Simulation summary

## B20 AlPt (P2_13, no. 198), -0.8% biaxial strain in the (111) plane
DFT-r2SCAN results
unit-cell parameter a: 4.865 Å
mass density: 12.81 g/cm^3
average nearest-neighbor distance: 2.591 Å
shortest Al–neighbor distance in the first coordination shell: 2.588 Å
first-shell Al bond distance (max.): 2.641 Å
strain perpendicular to the (111) plane: 0.777 %
experiment: unstrained AlPt (FeSi type, P213): a = 4.863 Å (powder XRD with LaB6 standard); unstrained AlPt (P213): density 12.8 g/cm³ (X-ray)

## tetragonal silicon disulfide, +1.6% biaxial strain in the (001) plane
DFT-r2SCAN results
unit-cell parameter a: 5.633 Å
c-axis lattice parameter: 8.551 Å
mass density: 2.257 g/cm^3
average nearest-neighbor distance: 2.137 Å
shortest S–neighbor distance in the first coordination shell: 2.137 Å
first-shell S bond distance (max.): 2.137 Å
experiment: unstrained SiS2 (I-42d): a = 5.42, c = 8.718 Å (diffraction); unstrained SiS2 (Ibam): density 2020 kg/m³ (298 K)